DFT results

1. (11-20)-oriented hexagonal PtAu surface (space group P-6m2, hexagonal), d_slab = 5.6 Å: DFT (PBEsol) (remark: doubtful) density of states within about 0.2 eV of the Fermi level 0.937 states/eV per atom
2. orthorhombic distrontium copper trioxide (Sr2CuO3) (space group Immm, orthorhombic), (100) facet, d_slab = 7.1 Å: DFT (PBEsol) density of states within about 0.2 eV of the Fermi level 0.152 states/eV per atom
3. cobalt monoboride (CoB), thin (100)-oriented layer, t ≈ 8 Å, outermost Co atoms replaced with Ni: PW91 density of states within about 0.2 eV of the Fermi level 0.439 states/eV per atom
4. Zr2CSn MAX phase (space group P63/mmc), (11-20) surface, 6.8 Å film: r2SCAN meta-GGA density of states within about 0.2 eV of the Fermi level 0.618 states/eV per atom
5. tetragonal SnCuO2 (space group P4mm, tetragonal): PBE+D3(BJ) density of states within about 0.2 eV of the Fermi level 0.436 states/eV per atom, mean Fermi velocity 3.268 10⁵ m/s
6. CoSi2, (110) film, about 10 Å thick, with Mo for the outermost Co: DFT (PBEsol) density of states within about 0.2 eV of the Fermi level 0.522 states/eV per atom
7. Nb2AsP (space group Imm2), (010) surface, 5.1 Å film: r2SCAN+D3(BJ)-ATM density of states within about 0.2 eV of the Fermi level 0.910 states/eV per atom
8. In, (111) film, about 10 Å thick: PBEsol+D3 (remark: doubtful) density of states within about 0.2 eV of the Fermi level 0.374 states/eV per atom
9. (11-20)-oriented hexagonal Sc4CdPb surface (space group P-6m2, hexagonal), d_slab = 5.0 Å: DFT (PBEsol) density of states within about 0.2 eV of the Fermi level 1.886 states/eV per atom
10. (110)-oriented tetragonal Hf4NbC5 surface (space group I4/mmm, tetragonal), d_slab = 6.9 Å: rev-vdW-DF2 density of states within about 0.2 eV of the Fermi level 0.155 states/eV per atom
11. orthorhombic manganese monophosphide (MnP) (space group Pnma, orthorhombic): DFT (PBE) density of states within about 0.2 eV of the Fermi level 0.504 states/eV per atom, spin polarisation near the Fermi level -49.62 %, largest spin moment on one atom 1.550 μB [measured: ordered moment = 1.3 μB (for Mn)]
12. MnPtSb (space group F-43m): r2SCAN meta-GGA density of states within about 0.2 eV of the Fermi level 0.306 states/eV per atom, mean Fermi velocity 8.083 10⁵ m/s, spin polarisation near the Fermi level 41.53 %, largest spin moment on one atom 4.132 μB [measured: ordered moment = 4.02 μB (for Mn, XMCD sum rules)]
13. (100)-oriented tetragonal CaMnSn surface (space group P4/nmm, tetragonal), d_slab = 6.7 Å: r2SCAN meta-GGA (remark: not the ground state) density of states within about 0.2 eV of the Fermi level 0.674 states/eV per atom, spin polarisation near the Fermi level -25.43 %, largest spin moment on one atom 3.830 μB
14. (10-10)-oriented δ-Ni2Al3 surface, d_slab = 10.5 Å: DFT (PBEsol) density of states within about 0.2 eV of the Fermi level 0.432 states/eV per atom
15. (100)-oriented η2-AlCu surface, d_slab = 15.7 Å: DFT (PBE) density of states within about 0.2 eV of the Fermi level 0.237 states/eV per atom
16. monoclinic TaNbS4 (space group Cm, monoclinic): PW91 density of states within about 0.2 eV of the Fermi level 0.754 states/eV per atom
17. SrZrGaSb (space group Amm2), (010) surface, 4.2 Å film: DFT (PBE) (remark: doubtful) density of states within about 0.2 eV of the Fermi level 0.817 states/eV per atom
18. ruthenium monoaluminide (RuAl), thin (110)-oriented layer, ≈8-Å-thick layer: r2SCAN meta-GGA density of states within about 0.2 eV of the Fermi level 0.823 states/eV per atom
19. ZrSi2 (space group Cmcm), (001) surface, 5.5 Å film: r2SCAN meta-GGA density of states within about 0.2 eV of the Fermi level 0.472 states/eV per atom
20. (110)-oriented monoclinic OsCoSb4 surface (space group P2/m, monoclinic), d_slab = 5.6 Å: DFT (PBE) density of states within about 0.2 eV of the Fermi level 0.354 states/eV per atom
21. Cu2ZrP2 (space group P-3m1): DFT-LDA density of states within about 0.2 eV of the Fermi level 0.145 states/eV per atom
22. 1T'-tantalum(IV) telluride (space group C2/m, monoclinic), isolated sheet, 2 layers thick: rev-vdW-DF2 (remark: doubtful) density of states within about 0.2 eV of the Fermi level 0.355 states/eV per atom
23. In2GaAs2Sb (space group P3m1): DFT (PBEsol) density of states within about 0.2 eV of the Fermi level 0.079 states/eV per atom
24. (11-20)-oriented hexagonal CoCu surface (space group P-6m2, hexagonal), d_slab = 6.2 Å: vdW-DF-cx density of states within about 0.2 eV of the Fermi level 1.186 states/eV per atom, spin polarisation near the Fermi level -73.29 %, largest spin moment on one atom 1.901 μB